DFT results

Crystal  Space group  System  Theory  Remark  Result
tetragonal Ga5CoU  P4/mmm, tetragonal  (112) face  r2SCAN meta-GGA  -  adsorption energy of H by r2SCAN -0.45 eV; adsorption energy of CH3 by r2SCAN 0.78 eV; adsorption energy of H less that of CH3 by r2SCAN -1.23 eV
MgF2  Pbcn  interstitial Ga  r²SCAN, against HSE06's band edges  -  defect's donor level, below the conduction-band bottom 2.28 eV; defect's acceptor level, above the valence-band top 9.13 eV; defect's deepest level, from the nearer band edge 4.24 eV
zircon-type ZrSiO4  -  interstitial B  r2SCAN meta-GGA  with the framework broken  binding energy of one added B atom -5.82 eV
orthorhombic Ca2Sr2NF5  Immm, orthorhombic  -  a hybrid's calculation of manganese's light (HSE06 ΔSCF on r²SCAN+U's structure, scaled to measurement)  -  energy of Mn²⁺'s emission 1.544 eV
monoclinic Al2Si2O7  C2/c, monoclinic  -  GW (G0W0 from r²SCAN)  -  calculated band gap 8.93 eV
orthorhombic Bi2SnHg  Pmmn, orthorhombic  -  DFT (PBEsol)  -  density 10.72 g/cm³; energy above competing phases 39 meV/atom; states at Fermi level 0.46 per eV per atom
Cd2Ge2As3P  C2  -  DD-r²SCANH with spin-orbit coupling  -  calculated band gap 0.75 eV
rhombohedral Pd3Co2  R-3m, rhombohedral  -  r2SCAN meta-GGA  -  net moment 0.96 μB/atom